Computed values

Task: estimate the BLYP result for Au.
Answer: volume 19 Å³/atom
Measurements on it find a volume of 16.96 Å³/atom (diffraction).

Q: What does GLLB-SC give for GeBi3SbTe7 [P3m1] (under biaxial strain of -1.2% in the (0001) plane)?
A: The theoretical smallest direct gap is 1.019 eV.

Task: estimate the PBE result for LiFe6SnGe3 [R3m] (-2.4% biaxial strain in the (0001) plane).
Answer: magnetic moment 1.0 μB/atom

Q: What does PBE give for Al2AsSb [Cm] (remark: doubtful: it includes the strain energy of another functional's geometry)?
A: The formation energy is -0.3 eV/atom.

Task: estimate the PET-OMat-S (machine-learned potential) result for BaAl2ZrO6 [P4/mmm].
Answer: bulk modulus 184 GPa

Q: What does PBE give for HfZr2O6 [I4/mmm]?
A: The theoretical band gap is 3.4 eV.

Task: estimate the PBEsol result for hcp Al.
Answer: lowest optical phonon at the zone centre (negative if imaginary) 140.6 cm⁻¹

Task: estimate the HSE06@PBE result for WSeTe [P-6m2] (-0.5% biaxial strain in the (0001) plane) (remark: doubtful: the step to a band edge, which was taken from another method's bands, may not hold here).
Answer: theoretical band gap 1.2 eV

Q: What does optB88-vdW give for WS3 [P6/mmm]?
A: The density of states within about 0.4 eV of the Fermi level is 0.550 states/eV per atom.

Q: What does PBEsol give for SnGe2S3 [P3m1]?
A: The volume is 21 Å³/atom.

Task: estimate the AM05 result for CrSi [Pm-3m].
Answer: formation energy -0.2 eV/atom
In the lab, CrSi (P213) shows a formation enthalpy of -53.3 kJ/mol, or -0.276 eV/atom (298 K, Knudsen effusion mass spectrometry).

Q: What does PET-OMAD-S (machine-learned potential) give for GePb5C5Sn [Cm] (+1% biaxial strain in the (001) plane)?
A: The energy relative to the unstrained cell is 2.090 meV/atom and the mean in-plane stress, positive in tension is 1.682 GPa.